First-principles data

Compound & Symmetry & Method & Result & lab value \\
\hline
GdFeO3 & Pnma & PBE+D3 & bulk modulus 172 GPa & bulk modulus = 182 GPa (GdFeO3-type perovskite, isothermal, from high-pressure compression) \\
Na2O13Ti6 & No. 12 & optB86b-vdW & volume 12.2 Å³/atom & volume = 12.20 Å³/atom (diffraction) \\
Cu2Sc & No. 139 & vdW-DF3-opt2 & lattice constant a 3.286 Å; lattice constant c 8.262 Å & - \\
Co3Lu & No. 166 & DFT-PBE & spin moment of Lu 0.16 μB; spin moment of Co 1.54 μB & - \\